* Ca₂TiSnO₆ [P4/mmm]: DFT (PBE) V/N 12.6 Å3/atom
* BaSrZrTiO₆ [F4̄3m]: r2SCAN meta-GGA V/N 13.4 Å3/atom
* Pb₃SeTe₂ [P3̄m1]: PET-OMat-S (machine-learned potential) V/N 33.5 Å3/atom
* HfSiO4 [P21/c]: DFT (PBE) V/N 10.2 Å3/atom [expt.: HfSiO4 (I41/amd): volume 10.73 Å³/atom (diffraction)]